DFT results

orthorhombic niobium vanadium molybdenum silicide (NbV3Mo2Si2) (Pmm2, orthorhombic), uniaxial strain ε = +1% along [010] by GGA-PBEsol => volume 14 Å³/atom
monoclinic CI3F3Si (C2/m, monoclinic) by HSE06+BSE => binding energy of the lowest direct exciton 1.845 eV
tetragonal calcium gold gallium germanide (Ca2Au4GaGe3) (P-4m2, tetragonal) by SCAN (remark: doubtful: the average over energy may be far from the value at the Fermi level itself, and can even change the other way) => density of states within about 0.2 eV of the Fermi level 0.388 states/eV per atom
trigonal Sb3Ga3N5As (P3m1, trigonal), -0.5% (0001) biaxial strain by r²SCAN+rVV10 => density of states within about 0.4 eV of the Fermi level 0.206 states/eV per atom
trigonal cobalt gallium selenide (Co2Ga2Se5) (P-3m1, trigonal) by rVV10 => density of states within about 0.2 eV of the Fermi level 0.250 states/eV per atom, spin polarisation near the Fermi level 87.30 %, largest spin moment on one atom 1.026 μB, magnetocrystalline anisotropy (positive for an easy axis) -0.008 meV/atom, magnetocrystalline anisotropy per volume (positive for an easy axis) -0.063 MJ/m³, orbital moment of the most magnetic element 0.069 μB
monoclinic Ti-Rh-Al compound TiRh2Al5 (Cm, monoclinic), uniaxial strain ε = -1.6% along [001] by PET-MAD-S 1.6 (machine-learned potential) (remark: doubtful: it relaxed to a cell whose proportions differ from the given one's by over 8%) => volume 15 Å³/atom
triclinic C17H15NO4 (P1, triclinic) by HSE06+D3(BJ) (remark: doubtful: it includes the strain energy of another functional's geometry) => formation energy -0.1 eV/atom
Mg2SnTe4 (I-42m) by WC (remark: doubtful: the differences between the cells may be largely numerical noise or rounding) => bulk modulus 25 GPa
tetragonal ordered Zn0.5Cd1.5TaPd9 (I4mm, tetragonal) by HSE12s => density of states within about 0.4 eV of the Fermi level 0.399 states/eV per atom
C8H6N2O2Se4 (P-1) by rVV10 => calculated smallest direct gap 0.575 eV
trigonal tungsten titanium nitride (W5TiN6) (P3m1, trigonal) by HISS+SOC => calculated band gap 0.0 eV
tetragonal Ru-Co-Ni-Al compound RuCo2NiAl4 (P4/mmm, tetragonal), +2.4% equibiaxial strain in (100), other strain components zero by GGA-PBEsol => net magnetic moment 0.0 μB/atom
AgCu2Sn4 (R-3m) by GGA-PBEsol => volume 21 Å³/atom
hexagonal Hf-Cr-Sn compound Hf6CrSn2 (P-62m, hexagonal) by r²SCAN (remark: doubtful: two programs disagree under PBEsol) => extinction coefficient at 589 nm 2.653
orthorhombic Hf3Zr2MnGaSb2 (Amm2, orthorhombic), ferromagnetic configuration by GGA-PBEsol => density of states within about 0.4 eV of the Fermi level 0.606 states/eV per atom, spin polarisation near the Fermi level 15.62 %, largest spin moment on one atom 3.643 μB
triclinic C12H16Cl2AgN4O8 (P-1, triclinic) by HSE06+D3(BJ) => density of states within about 0.4 eV of the Fermi level 0.066 states/eV per atom
rhombohedral lanthanum cobalt aluminum oxide (La2CoAlO6) (R-3, rhombohedral) by HSE12 => calculated band gap 4.8 eV
cubic Cu-Cd compound Cu7Cd (Fm-3m, cubic) by r²SCAN => volume 13 Å³/atom
1T-HfS2 (P-3m1), +1% uniaxial strain along [0001] by rev-vdW-DF2 => mean electron effective mass 0.56 m_e
TiVCrN3 (P3m1) by GGA-PBEsol (remark: doubtful) => net magnetic moment 0.4 μB/atom
purple gold (AuAl2) by r²SCAN+D3(BJ) => volume 18 Å³/atom; vs expt.: volume = 18.00 Å³/atom (diffraction)
monoclinic platinum vanadium tin sulfide (PtV2SnS8) (P2/m, monoclinic) by LDA => density of states within about 0.4 eV of the Fermi level 0.567 states/eV per atom, spin polarisation near the Fermi level 48.80 %, largest spin moment on one atom 1.124 μB
rhombohedral scandium zinc aluminum oxide (ScZn3AlO6) (R3m, rhombohedral) by rigid-ion Morse (force field) (remark: without LO-TO splitting) => highest zone-center phonon frequency 788 cm-1
A15 V3Si, +1% strain along the [110] axis, no transverse cell relaxation by r²SCAN => mean distance to the nearest neighbour 2.411 Å, shortest distance from Si to its first shell of neighbours 2.623 Å, longest distance from Si to its first shell of neighbours 2.628 Å
monoclinic VNiCl4I2 (C2/m, monoclinic) by HSE06 (remark: doubtful) => calculated band gap 0.9 eV
tetragonal ordered Cd0.8Zn0.2S (I-4m2, tetragonal) by Stillinger-Weber (force field) => bulk modulus 66 GPa
hexagonal Y-Ni-Cu compound Y3Ni2Cu3 (P-62m, hexagonal) by r²SCAN => density 6.553 g/cm³, mean distance to the nearest neighbour 2.659 Å, lattice constant a 6.599 Å, lattice constant c 3.862 Å, mean distance from the Cu site to its 10 nearest neighbours 2.863 Å
tetragonal barium aluminum tin oxide (BaAl2SnO6) (P4/mmm, tetragonal) by SevenNet-0 (machine-learned potential) => volume 11 Å³/atom
monoclinic Sr2Y2O2S3 (C2/m, monoclinic), cell parameters taken from Sr2Bi2O2S3 by EV93 (remark: doubtful) => hole mass (harmonic mean over directions) 0.780 m_e
rhombohedral technetium copper fluoride (TcCuF6) (R-3, rhombohedral), +0.75% (0001) biaxial strain by OFR2 => calculated band gap 0.0 eV
Cs3NbO4 (Imm2) by GGA-PBEsol => volume 26 Å³/atom
hexagonal lithium zinc germanide (LiZnGe) (P63/mmc, hexagonal) by optB88-vdW => volume 17 Å³/atom; vs expt.: LiZnGe (P-6m2): volume = 16.49 Å³/atom (diffraction)